BaCeAg2Br8 (P-1)
functional: r2SCAN+rVV10
volume: 33 Å³/atom

C16H12F6N2O2Pd (P-1)
functional: r2SCAN+rVV10
volume: 10 Å³/atom

HfNiGa2 (Cmcm)
functional: DFT-r2SCAN
volume: 15 Å³/atom
expt.: HfNiGa2 (I4mm): volume 15.16 Å³/atom (diffraction)

Ca2Ag3Zn4In (P-4m2)
functional: DFT-r2SCAN
volume: 21 Å³/atom

HfTi2Mn (Immm)
functional: DFT-r2SCAN
volume: 16 Å³/atom

Yb(HF)(BF4)2F (P2_1/m)
functional: DFT-r2SCAN
volume: 11 Å³/atom

RbSnBrCl2 (P2_1/m)
functional: r2SCAN+rVV10
volume: 33 Å³/atom

lanthanum borate (LaBO3) (P-1)
functional: DFT-r2SCAN
volume: 13 Å³/atom
expt.: LaBO3 (Pnma): volume 12.39 Å³/atom (296 K, diffraction)